First-principles data

Compound; Symmetry; Case; experiment; Method; Remark; Result
tetragonal TaSi₅Ge₆; P4̄m2; at a pressure of 4 GPa; -; GGA-PBE; -; density of states within about 0.4 eV of the Fermi energy 0.316 states/eV per atom
tetragonal dihafnium nitride; P4₂/mnm; -; -; MACE-MPA-0 (machine-learned potential); doubtful: the cell is unstable against strain in DFT; "elastic tensor component C11 121.8 GPa; elastic tensor component C12 368.3 GPa; elastic tensor component C13 155.8 GPa; elastic tensor component C33 419.4 GPa; elastic tensor component C44 124.8 GPa"
orthorhombic TiNbVN₃; Imm2; -; -; r²SCAN; -; longest Ti–X distance (X = first-shell neighbor) 2.131 Å
tetragonal ReMoO₆; P4mm; -; -; GGA-PBEsol; doubtful; density of states within about 0.4 eV of the Fermi energy 0.160 states/eV per atom
beta-Sn; I41/amd; -1.6% uniaxial strain along [110]; unstrained Sn (beta-Sn, body-centred tetragonal, I41/amd): highest zone-centre phonon = 125.1 cm⁻¹ (300 K, Raman scattering); GGA-PBEsol; without LO-TO splitting; highest phonon wavenumber at q = 0 (without LO–TO splitting) 138 cm-1
rhombohedral AgCu₃O₂; R3̄m; -; -; PBE+U; doubtful: it relaxed to a cell whose proportions differ from the given one's by over 8%; calculated energy band gap 0.62 eV
rhombohedral GaInO₃; R32; +1.5% uniaxial strain parallel to [0001]; -; MACE-MPA-0+D3(BJ) (machine-learned potential); -; "strain energy per atom 1.587 meV per atom; σ (uniaxial, tension positive) 3.017 GPa"
monoclinic CdCoCl₄; C2/m; -1.2% isotropic strain within the (100) plane; -; rev-vdW-DF2; -; atomic volume 22.2 Å^3/atom